When WGe2 (I4/mmm) is measured, a = 3.32, c = 8.192 Å (β, MoSi2 type, synthesised at high pressure) and the density is 12.1 g/cm³ (MoSi2 type, X-ray density, Ge-rich limit of homogeneity range, X-ray powder diffraction). DFT-r2SCAN gives WGe2 (I4/mmm) a length of lattice vector a of 3.323 Å, a cell length c of 8.181 Å, a ρ_calc of 12.10 g/cm³, an average nearest-neighbor distance ⟨d_NN⟩ of 2.670 Å, a minimum distance from W to its nearest neighbors of 2.699 Å and a largest W–ligand distance in the first coordination shell of 2.762 Å.
rVV10 predicts that Nb3MoS8 (R3m) (-1.5% biaxial strain in the (0001) plane) has a length of lattice vector a of 6.580 Å, a cell length c of 18.33 Å, a ρ_calc of 4.575 g/cm³, an average nearest-neighbor distance ⟨d_NN⟩ of 2.460 Å, a minimum distance from Nb to its nearest neighbors of 2.470 Å and a largest Nb–ligand distance in the first coordination shell of 2.490 Å.
DFT-r2SCAN gives the calcium silver copper silicide CaAgCuSi₂ (I-4m2, #119) (at a pressure of 1.5 GPa) a length of lattice vector a of 4.122 Å, a cell length c of 10.19 Å, a ρ_calc of 5.136 g/cm³, an average nearest-neighbor distance ⟨d_NN⟩ of 2.543 Å, a minimum distance from Ca to its nearest neighbors of 3.134 Å and a largest Ca–ligand distance in the first coordination shell of 3.276 Å.
As measured, Y2Co2Ga (Immm) has a = 4.105, b = 5.382, c = 8.457 Å (single-crystal and powder diffraction, on the paper's own axes). DFT-r2SCAN gives intermetallic Y₂Co₂Ga (Immm, #71) a length of lattice vector a of 4.065 Å, a b-axis length of 5.363 Å, a cell length c of 8.312 Å, a ρ_calc of 6.697 g/cm³, an average nearest-neighbor distance ⟨d_NN⟩ of 2.567 Å and an average nearest-neighbor distance around Ga (CN = 4) of 2.560 Å.
In experiments on TiCo2Ga (Fm-3m), a = 5.85 Å. DFT-r2SCAN gives intermetallic TiCo₂Ga (Fm-3m, #225) a length of lattice vector a of 5.792 Å, a ρ_calc of 8.049 g/cm³, an average nearest-neighbor distance ⟨d_NN⟩ of 2.508 Å, a minimum distance from Co to its nearest neighbors of 2.508 Å and a largest Co–ligand distance in the first coordination shell of 2.508 Å.
DFT-r2SCAN predicts that AgSSeY (Cmm2, #35) has a length of lattice vector a of 9.186 Å, a b-axis length of 9.682 Å, a cell length c of 4.173 Å, a ρ_calc of 5.508 g/cm³, an average nearest-neighbor distance ⟨d_NN⟩ of 2.681 Å and an average nearest-neighbor distance around S (CN = 5) of 2.718 Å.
DFT-r2SCAN predicts that ordered Sn₀.₃Si₀.₇ (I-4m2, #119) has a length of lattice vector a of 4.059 Å, a cell length c of 29.17 Å, a ρ_calc of 3.821 g/cm³, an average nearest-neighbor distance ⟨d_NN⟩ of 2.471 Å, a minimum distance from Sn to its nearest neighbors of 2.561 Å and a largest Sn–ligand distance in the first coordination shell of 2.740 Å.
DFT-r2SCAN gives Hg₄MgSTe₄ (Imm2, #44) (ε_[001] = -1%, uniaxial) a length of lattice vector a of 4.568 Å, a b-axis length of 4.593 Å, a cell length c of 31.21 Å, a ρ_calc of 6.945 g/cm³, an average nearest-neighbor distance ⟨d_NN⟩ of 2.740 Å and a minimum distance from Hg to its nearest neighbors of 2.654 Å.
DFT-r2SCAN predicts that Cd5Sn3Se8 (R-3m) (-1.5% biaxial strain in the (0001) plane) has a length of lattice vector a of 8.113 Å, a cell length c of 20.38 Å, a ρ_calc of 6.647 g/cm³, an average nearest-neighbor distance ⟨d_NN⟩ of 2.862 Å, a minimum distance from Se to its nearest neighbors of 2.829 Å and a largest Se–ligand distance in the first coordination shell of 2.958 Å.
DFT-r2SCAN predicts that AgCuPS₄ (I-4, #82) ((001) in-plane biaxial strain of -4.5%) has a length of lattice vector a of 5.663 Å, a cell length c of 9.252 Å, a ρ_calc of 3.702 g/cm³, an average nearest-neighbor distance ⟨d_NN⟩ of 2.144 Å, a minimum distance from Ag to its nearest neighbors of 2.499 Å and a largest Ag–ligand distance in the first coordination shell of 2.499 Å.
DFT-r2SCAN gives Al₃As₃In₂Sb₂ (Imm2, #44) a length of lattice vector a of 4.265 Å, a b-axis length of 4.266 Å, a cell length c of 30.22 Å, a ρ_calc of 4.705 g/cm³ and an average nearest-neighbor distance ⟨d_NN⟩ of 2.576 Å.
DFT-HSE06 gives As₅Ga₄In₂P (Pmm2, #25) a length of lattice vector a of 4.090 Å, a b-axis length of 12.27 Å, a cell length c of 5.793 Å, a ρ_calc of 5.224 g/cm³, an average nearest-neighbor distance ⟨d_NN⟩ of 2.458 Å and an average nearest-neighbor distance around In (CN = 4) of 2.607 Å.
DFT-r2SCAN gives ordered Ga₀.₂₅Al₀.₇₅N (R3m, #160) ((0001) in-plane biaxial strain of +2%) a length of lattice vector a of 3.175 Å, a cell length c of 30.29 Å, a ρ_calc of 3.894 g/cm³, an average nearest-neighbor distance ⟨d_NN⟩ of 1.904 Å, a minimum distance from Ga to its nearest neighbors of 1.951 Å and a largest Ga–ligand distance in the first coordination shell of 1.965 Å.
DFT-r2SCAN predicts that LiS (P-1) has a length of lattice vector a of 4.147 Å, a b-axis length of 4.283 Å, a cell length c of 5.044 Å, a ρ_calc of 1.811 g/cm³, an average nearest-neighbor distance ⟨d_NN⟩ of 2.294 Å and a mean S NN distance of 2.137 Å.
DFT-HSE06 predicts that In4AlP3Sb2 (Imm2) (at 6 GPa) has a length of lattice vector a of 4.167 Å, a b-axis length of 4.196 Å, a cell length c of 29.49 Å, a ρ_calc of 5.298 g/cm³, an average nearest-neighbor distance ⟨d_NN⟩ of 2.529 Å and a minimum distance from Sb to its nearest neighbors of 2.573 Å.
DFT-HSE06 predicts that Al₃InP₂Sb₂ (P3m1, #156) (ε_[1-100] = +1.5%, uniaxial) has a length of lattice vector a of 4.222 Å, a cell length c of 13.73 Å, a ρ_calc of 3.968 g/cm³, an average nearest-neighbor distance ⟨d_NN⟩ of 2.477 Å, a minimum distance from Al to its nearest neighbors of 2.373 Å and a largest Al–ligand distance in the first coordination shell of 2.667 Å.
HSE06+D3 predicts that Br₂ClIn (Cm, #8) has a length of lattice vector a of 6.637 Å, a b-axis length of 11.67 Å, a cell length c of 6.750 Å, a ρ_calc of 4.151 g/cm³, an average nearest-neighbor distance ⟨d_NN⟩ of 2.610 Å and a lattice angle β of the conventional cell of 108.4 deg.
DFT-r2SCAN gives intermetallic Zr₂Fe₂Al (Immm, #71) (ε_[100] = +1.5%, uniaxial) a length of lattice vector a of 4.141 Å, a b-axis length of 5.142 Å, a cell length c of 7.601 Å, a ρ_calc of 6.590 g/cm³, an average nearest-neighbor distance ⟨d_NN⟩ of 2.420 Å and a minimum distance from Al to its nearest neighbors of 2.568 Å.
r2SCAN+D3(BJ) gives Pt₅S₃Se₅Te₂ (P3m1, #156) (at a pressure of 8 GPa) a length of lattice vector a of 3.712 Å, a cell length c of 23.14 Å, a ρ_calc of 10.35 g/cm³, an average nearest-neighbor distance ⟨d_NN⟩ of 2.480 Å, a minimum distance from S to its nearest neighbors of 2.421 Å and a largest S–ligand distance in the first coordination shell of 2.423 Å.
DFT-HSE06 predicts that Li2RaGeSe4 (I-42m) (+0.8% biaxial strain in the (001) plane) has a length of lattice vector a of 7.093 Å, a cell length c of 8.592 Å, a ρ_calc of 4.828 g/cm³, an average nearest-neighbor distance ⟨d_NN⟩ of 2.573 Å, a minimum distance from Ra to its nearest neighbors of 3.389 Å and a largest Ra–ligand distance in the first coordination shell of 3.493 Å.
DFT-r2SCAN predicts that YSc5WO12 (P1) (+2% biaxial strain in the (001) plane) has a length of lattice vector a of 6.181 Å, a b-axis length of 6.277 Å, a cell length c of 6.112 Å, a ρ_calc of 5.041 g/cm³, an average nearest-neighbor distance ⟨d_NN⟩ of 2.018 Å and a minimum distance from O to its nearest neighbors of 1.906 Å.
Measurements on unstrained ZnO (hexagonal, P63mc) find a density of 5.7 g/cm³ (293 K). DFT-HSE06 predicts that the zinc oxide ZnO (P6₃mc, #186) ((11-20) in-plane biaxial strain of -0.5%) has a length of lattice vector a of 3.227 Å, a cell length c of 26.21 Å, a ρ_calc of 5.688 g/cm³, an average nearest-neighbor distance ⟨d_NN⟩ of 1.975 Å, a minimum distance from Zn to its nearest neighbors of 1.972 Å and a largest Zn–ligand distance in the first coordination shell of 1.978 Å.
DFT-r2SCAN predicts that FeGeK₂Te₄ (I-42m, #121) (ε_[001] = +1%, uniaxial) has a length of lattice vector a of 8.577 Å, a cell length c of 7.192 Å, a ρ_calc of 4.501 g/cm³, an average nearest-neighbor distance ⟨d_NN⟩ of 2.882 Å, a minimum distance from Ge to its nearest neighbors of 2.659 Å and a largest Ge–ligand distance in the first coordination shell of 2.659 Å.
DFT-r2SCAN gives intermetallic Cd₂Ag₃ (Immm, #71) (ε_[001] = -3%, uniaxial) a length of lattice vector a of 2.963 Å, a b-axis length of 4.241 Å, a cell length c of 14.53 Å, a ρ_calc of 9.975 g/cm³, an average nearest-neighbor distance ⟨d_NN⟩ of 2.874 Å and a minimum distance from Cd to its nearest neighbors of 2.867 Å.
DFT-r2SCAN gives AsS₂Sc₃ (Immm, #71) a length of lattice vector a of 3.751 Å, a b-axis length of 5.309 Å, a cell length c of 11.24 Å, a ρ_calc of 4.065 g/cm³ and an average nearest-neighbor distance ⟨d_NN⟩ of 2.642 Å.
DFT-r2SCAN gives ordered Ge₀.₃₇₅Si₀.₆₂₅ (R3m, #160) a length of lattice vector a of 3.906 Å, a cell length c of 38.24 Å, a ρ_calc of 3.533 g/cm³ and an average nearest-neighbor distance ⟨d_NN⟩ of 2.380 Å.
r2SCAN+rVV10 predicts that Sn3TeSe5 (R3) (-0.75% biaxial strain in the (0001) plane) has a length of lattice vector a of 6.662 Å, a cell length c of 19.14 Å, a ρ_calc of 5.949 g/cm³, an average nearest-neighbor distance ⟨d_NN⟩ of 2.726 Å, a minimum distance from Sn to its nearest neighbors of 2.704 Å and a largest Sn–ligand distance in the first coordination shell of 2.893 Å.
DFT-r2SCAN gives the calcium palladium hydride Ca₂PdH₄ (I4/mmm, #139) a length of lattice vector a of 3.552 Å, a cell length c of 13.81 Å, a ρ_calc of 3.634 g/cm³ and an average nearest-neighbor distance ⟨d_NN⟩ of 1.990 Å.
DFT-r2SCAN predicts that Al6P5As (C222) (at 1 GPa) has a length of lattice vector a of 5.485 Å, a b-axis length of 16.45 Å, a cell length c of 5.485 Å, a ρ_calc of 2.627 g/cm³, an average nearest-neighbor distance ⟨d_NN⟩ of 2.368 Å and a minimum distance from P to its nearest neighbors of 2.362 Å.
r2SCAN+rVV10 predicts that MgMoSe4 (C2/c) (-3% biaxial strain in the (010) plane) has a length of lattice vector a of 7.200 Å, a b-axis length of 16.08 Å, a cell length c of 6.041 Å, a ρ_calc of 5.047 g/cm³, an average nearest-neighbor distance ⟨d_NN⟩ of 2.424 Å and a minimum distance from Mo to its nearest neighbors of 2.305 Å.
Experimentally, CoSi (P213) has a = 4.447 Å (FeSi type (B20), X-ray diffraction) and a density of 6.56 g/cm³ (300 K). DFT-r2SCAN gives B20 CoSi (P213) a length of lattice vector a of 4.383 Å, a ρ_calc of 6.864 g/cm³ and an average nearest-neighbor distance ⟨d_NN⟩ of 2.293 Å.
DFT-r2SCAN gives the scandium indium nitride Sc₄In₃N₇ (R3m, #160) (ε_[0001] = -1.5%, uniaxial) a length of lattice vector a of 3.250 Å, a cell length c of 54.18 Å, a ρ_calc of 6.256 g/cm³, an average nearest-neighbor distance ⟨d_NN⟩ of 2.265 Å, a minimum distance from Sc to its nearest neighbors of 2.240 Å and a largest Sc–ligand distance in the first coordination shell of 2.269 Å.